Computed values

At the GW (G0W0@PBE) level, YIn5N6 (P-3m1) shows a theoretical electronic band gap of 0.8 eV.
According to r2SCAN meta-GGA, TaNb$_{4}$N$_{5}$ (No. 187) (+2% [11$\bar{2}$0] uniaxial strain, lateral dimensions fixed) has an E(ε) − E(0) of 7.806 meV per atom and a longitudinal stress in uniaxial tension (+) or compression (−) of 11.48 GPa.
At the MACE-MPA-0 (machine-learned potential) level, PdCoSi2 (P4/mmm) (remark: doubtful: it relaxed to a cell whose proportions differ from the given one's by over 8%; without LO-TO splitting) shows a maximum zone-center phonon frequency (no LO-TO splitting) of 343 1/cm.
According to DFT (PBEsol), TaNb$_{3}$P$_{4}$ (No. 1) (ordered Cm structure) has a cell volume per atom of 16 Å^3/atom.
At the rev-vdW-DF2 level, 3R-molybdenum diselenide (+1.5% (0001) biaxial strain, out-of-plane dimension fixed) (remark: without LO-TO splitting) shows a maximum zone-center phonon frequency (no LO-TO splitting) of 333 1/cm. In the lab, MoSe2 (2H, P63/mmc) shows a highest zone-centre phonon of 353 cm⁻¹ (few layers, film, 2 layers, 300 K, confocal Raman).
According to HSE06@PBE, zinc-blende boron phosphide (No. 216) (uniaxial [111] strain of +3%) has a theoretical electronic band gap of 1.9 eV. Experimentally, unstrained BP (F-43m) has a band gap of 2.2 eV (powder, optical spectroscopy).
According to PET-OMat-S (machine-learned potential), ZnRuP$_{2}$ (No. 160) (biaxial ε$_{∥}$ = +1.6%, (0001) plane) has an E(ε) − E(0) of 3.394 meV per atom and a mean biaxial stress (tension positive) of 1.884 GPa.
At the DFT (PBE) level, Gd2EuO3 (Imm2) shows a density of states N(E) averaged over approximately E$_{F}$ ± 0.4 eV of 0.664 states/eV per atom and a max. atomic spin moment m$_{s}$ of 6.587 Bohr magnetons.